First-principles data

r2SCAN+D4 gives orthorhombic holmium cobaltite a lattice constant a of 5.402 Å, a lattice constant b of 7.305 Å and a lattice constant c of 5.079 Å. Experimentally, HoCoO3 (Pnma) has a = 5.416, b = 7.375, c = 5.144 Å (diffraction, on the paper's own axes). PBE+U predicts that monoclinic Pb4FeSb6S14 (P21/c) (remark: it relaxed far from the starting structure) has a lattice constant a of 4.083 Å, a lattice constant b of 19.577 Å, a lattice constant c of 16.076 Å and a cell angle β of 93.42 degrees. DFT-PBE predicts that C15 ScNi2 has a lattice constant a of 6.915 Å. Experimentally, it has a = 6.906 Å (diffraction). DFT-HSE06 predicts that δ-tungsten carbide has a lattice constant a of 2.899 Å and a lattice constant c of 2.827 Å. Measurements on it find a = 2.9, c = 2.831 Å (hexagonal, MoC type). r2SCAN+rVV10 predicts that L10 platinum manganese has a lattice constant a of 2.820 Å and a lattice constant c of 3.647 Å. Experiment gives it a = 2.83, c = 3.665 Å (L1_0, primitive tetragonal cell). B3LYP predicts that silicon has a lattice constant a of 5.486 Å. Experimentally, it has a = 5.431 Å (crystalline). r2SCAN+D3 predicts that tetragonal LaCoGe3 (I4mm) has a lattice constant a of 4.319 Å and a lattice constant c of 9.796 Å. In experiments on it, a = 4.351, c = 9.872 Å (tetragonal BaNiSn3 type, 300 K, powder X-ray diffraction). DFT-r2SCAN predicts that cubic beryllium carbide (Fm-3m) has a lattice constant a of 4.321 Å. Experiment gives it a = 4.339 Å (cubic).